Simulation summary

| crystal | space group | system | theory | remark | result | observed |
|---|---|---|---|---|---|---|
| Mo1 O7 Sr3 Zr1 | I4mm | - | GGA-PBE | - | mass density 5.342 g/cc; avg. NN distance r_NN 2.177 Å; a 4.083 Å; c 20.96 Å; Zr-site bond length averaged over the 6 nearest neighbours 2.068 Å | - |
| B5 In1 N6 | Amm2 | - | PBE+D3(BJ) | - | mass density 3.366 g/cc; avg. NN distance r_NN 1.497 Å; a 6.591 Å; unit-cell parameter b 2.626 Å; c 14.42 Å; In-site bond length averaged over the 3 nearest neighbours 1.895 Å | - |
| As4 Ge3 | I-43d | -0.8% equibiaxial strain in (001) | GGA-PBEsol | - | mass density 5.533 g/cc; avg. NN distance r_NN 2.478 Å; shortest Ge nearest-neighbour distance 2.478 Å; longest Ge bond length in the first coordination shell 2.483 Å; ε_zz (z normal to the (001) plane) 2.135 % | - |
| ilmenite MgSnO3 | - | - | GGA-PBEsol | - | mass density 5.590 g/cc; avg. NN distance r_NN 2.044 Å; a 5.279 Å; c 14.11 Å; Sn-site bond length averaged over the 6 nearest neighbours 2.088 Å | a = 5.234 Å (rhombohedral) |
| ordered Ga0.5Al1.5O3 | R32 | - | GGA-PBEsol | - | mass density 4.614 g/cc; avg. NN distance r_NN 1.881 Å; a 4.838 Å; c 26.28 Å | - |
| Hf5SiN8 | I-4 | - | LDA | - | mass density 9.934 g/cc; avg. NN distance r_NN 1.919 Å; a 7.284 Å; c 6.506 Å; Hf-site bond length averaged over the 4 nearest neighbours 2.085 Å | - |
| Al1 N2 Y1 | P-3m1 | - | GGA-PBEsol | - | mass density 5.285 g/cc; avg. NN distance r_NN 2.228 Å; a 3.175 Å; c 15.54 Å; Al-site bond length averaged over the 6 nearest neighbours 2.155 Å | - |
| ordered Cs0.5Na0.5F | P4/mmm | - | GGA-PBEsol | - | mass density 3.716 g/cc; avg. NN distance r_NN 2.771 Å; a 3.954 Å; c 5.542 Å; Na-site bond length averaged over the 6 nearest neighbours 2.788 Å | - |
| As1 Br1 Ta4 | P4mm | - | GGA-PBE | - | mass density 11.66 g/cc; avg. NN distance r_NN 2.795 Å; a 3.381 Å; As-site bond length averaged over the 5 nearest neighbours 2.694 Å | - |
| vacancy-ordered double perovskite Cs2WCl6 | Fm-3m | - | GGA-PBEsol | - | mass density 4.218 g/cc; avg. NN distance r_NN 2.636 Å; a 10.14 Å; Cs-site bond length averaged over the 12 nearest neighbours 3.590 Å | a = 10.326 Å (synchrotron powder X-ray diffraction) |
| Fe1 Li1 O1 S1 | P4/nmm | - | GGA-PBEsol | not the ground state | mass density 3.682 g/cc; avg. NN distance r_NN 2.174 Å; a 3.525 Å; c 8.046 Å; Fe-site bond length averaged over the 4 nearest neighbours 1.995 Å | - |
| TaWVP3 | Cm | - | r²SCAN | - | mass density 9.659 g/cc; avg. NN distance r_NN 2.426 Å; a 8.535 Å; unit-cell parameter b 3.239 Å; c 6.460 Å; lattice angle β of the conventional cell 101.7 deg | - |
| Mg2CdCo3O6 | R3 | - | GGA-PBEsol | not the ground state | mass density 4.947 g/cc; avg. NN distance r_NN 1.965 Å; a 5.663 Å; c 15.73 Å; Co-site bond length averaged over the 4 nearest neighbours 1.968 Å | - |
| Ag1 Al2 Cd4 Ir1 | R3m | external pressure of 20 GPa | GGA-PBEsol | - | mass density 10.90 g/cc; avg. NN distance r_NN 2.664 Å; shortest Ag nearest-neighbour distance 2.696 Å; longest Ag bond length in the first coordination shell 2.759 Å; volume change -20.72 % | - |
| ordered Ge2.5Sn0.5N4 | R-3m | - | GGA-PBEsol | - | mass density 6.683 g/cc; avg. NN distance r_NN 1.949 Å; a 5.915 Å; c 14.61 Å; Sn-site bond length averaged over the 6 nearest neighbours 2.107 Å | - |
| Cr1 Cs3 F12 Mn2 | Amm2 | - | GGA-PBEsol | - | mass density 4.255 g/cc; avg. NN distance r_NN 2.091 Å; a 3.927 Å; unit-cell parameter b 16.61 Å; c 9.440 Å; Mn-site bond length averaged over the 6 nearest neighbours 1.920 Å | - |
| Co2 Pd1 Ti1 | P4mm | - | GGA-PBE | - | mass density 8.495 g/cc; avg. NN distance r_NN 2.531 Å; a 2.764 Å; c 6.963 Å; Ti-site bond length averaged over the 13 nearest neighbours 2.750 Å | - |
| Ge1 P1 Sb1 Sn1 | R3m | - | PBE+D3(BJ) | - | mass density 4.808 g/cc; avg. NN distance r_NN 2.601 Å; a 3.968 Å; c 26.15 Å; Ge-site bond length averaged over the 3 nearest neighbours 2.531 Å | - |
| Hg2 Mg1 Pb1 S4 | P3m1 | - | GGA-PBEsol | - | mass density 5.918 g/cc; avg. NN distance r_NN 2.543 Å; a 4.155 Å; c 28.57 Å; Pb-site bond length averaged over the 4 nearest neighbours 2.822 Å | - |
| PdSe | P63mc | - | GGA-PBE | - | mass density 6.769 g/cc; avg. NN distance r_NN 2.464 Å; a 3.821 Å; c 7.194 Å; shortest interatomic distance involving Pd 2.464 Å | PdSe (P42/m): density = 7.8 g/cm³ |
| ordered Sn0.625Ge0.375 | Cm | Cm chemical order, 38% hetero-pairs | r²SCAN | - | mass density 5.536 g/cc; avg. NN distance r_NN 2.650 Å; a 16.35 Å; unit-cell parameter b 4.403 Å; c 7.626 Å; lattice angle β of the conventional cell 117.5 deg | - |
| PbZnS2 | P63mc | - | rVV10 | - | mass density 5.630 g/cc; avg. NN distance r_NN 2.486 Å; a 3.934 Å; c 14.82 Å; avg. 1NN shell distance (S site) 2.399 Å | - |
| N6 Ti1 Zr5 | P-3m1 | - | GGA-PBE | - | mass density 6.948 g/cc; avg. NN distance r_NN 2.263 Å; a 3.215 Å; c 15.70 Å; Zr-site bond length averaged over the 6 nearest neighbours 2.286 Å | - |
| delafossite CuAlO2 | R-3m | - | r²SCAN | - | mass density 5.137 g/cc; avg. NN distance r_NN 1.875 Å; a 2.843 Å; c 16.97 Å; shortest interatomic distance involving Cu 1.866 Å | density = 5.06 g/cm³ (delafossite), a = 2.864, c = 16.95 Å (rhombohedral) |
| Cu1 Rh2 | I4/mcm | - | GGA-PBEsol | - | mass density 11.16 g/cc; avg. NN distance r_NN 2.421 Å; a 5.961 Å; c 4.512 Å; Rh-site bond length averaged over the 5 nearest neighbours 2.532 Å | - |
| CsCdI2Br | Pmm2 | - | GGA-PBEsol | - | mass density 5.126 g/cc; avg. NN distance r_NN 3.061 Å | - |
| As1 Nb1 | I4_1md | - | GGA-PBE | - | mass density 7.858 g/cc; avg. NN distance r_NN 2.632 Å; a 3.472 Å; c 11.77 Å; As-site bond length averaged over the 6 nearest neighbours 2.636 Å | density = 7.93 g/cm³ (tetragonal), a = 3.454, c = 11.684 Å (tetragonal, powder, 300 K, synchrotron XRD) |
| Hf2VC3 | P21/m | - | r²SCAN | - | mass density 10.91 g/cc; avg. NN distance r_NN 2.189 Å; a 5.489 Å; unit-cell parameter b 3.175 Å; c 7.753 Å; lattice angle β of the conventional cell 90.10 deg | - |
| L11 CoPt | - | - | GGA-PBEsol | - | mass density 16.16 g/cc; avg. NN distance r_NN 2.621 Å; a 2.665 Å; c 12.73 Å; Co-site bond length averaged over the 12 nearest neighbours 2.643 Å | CoPt (P4/mmm): density = 15.5 g/cm³ (permanent magnet grade) |
| Ga1 In1 S6 Sc2 | P-3m1 | - | GGA-PBE | - | mass density 3.393 g/cc; avg. NN distance r_NN 2.540 Å; a 4.119 Å; c 15.55 Å; avg. 1NN shell distance (S site) 2.595 Å | - |
| In1 N1 | P-6m2 | - | PBE+D3(BJ) | - | mass density 6.756 g/cc; avg. NN distance r_NN 2.098 Å; a 3.634 Å; c 5.537 Å; shortest interatomic distance involving In 2.098 Å | In1 N1 (wurtzite, P63mc): density = 6.99 g/cm³ |
| SrMn2BiO6 | I4mm | spins alternating (101) planes | GGA-PBEsol | - | mass density 7.365 g/cc; avg. NN distance r_NN 2.005 Å | - |